compound	symmetry	functional	mean atomic volume [Å3/atom]	expt.
Ti6Ni16Si7	Fm-3m	DFT-r2SCAN	11.7	-
TaCu3	P4/mmm	DFT-PBEsol	13.0	-
ordered Sr0.5Ca0.5SnO3	Pmmn	DFT-HSE06	12.7	-
KCdWTe2Cl3	P3	r²SCAN+rVV10	27.5	-
KZn4As3	R-3m	r²SCAN+rVV10	21.4	-
CsKAs	P63/mmc	r²SCAN+rVV10	37.2	-
ZnGa2GeN4	P-42m	DFT-r2SCAN	11.3	-
α-zinc molybdate	-	DFT-r2SCAN	14.4	volume = 14.27 Å³/atom (diffraction)
As2TeS2	C2	r²SCAN+rVV10	27.6	-
K12Al2O5	F-43m	DFT-r2SCAN	51.1	-
NiS	P42/m	DFT-r2SCAN	14.4	NiS (R3m): volume = 13.96 Å³/atom (diffraction)
Ruddlesden-Popper Ba2ZrO4	I4/mmm	r²SCAN+rVV10	16.8	volume = 17.16 Å³/atom (diffraction)